DFT results

At the MACE-MPA-0 (machine-learned potential) level, AuCoGeSi in Pmn21, orthorhombic shows a bulk modulus B_0 of 121 GPa.

According to HSE06@PBE, a (001)-oriented surface of Si (elemental silicon) (H-terminated 8.2 Å slab) has a theoretical energy gap of 2.15 eV. Experimentally, bulk Si (diamond cubic, Fd-3m) has a band gap of 1.1 eV.

According to GGA-PBEsol, the C3Hf2Sc (10-10) surface in P-3m1, trigonal (11.3 Å thick) has a WF of 3.97 eV.

According to GGA-PBEsol, the (001) surface of HfTa2C3 in I4/mmm (20.2 Å film) has a WF of 3.66 eV.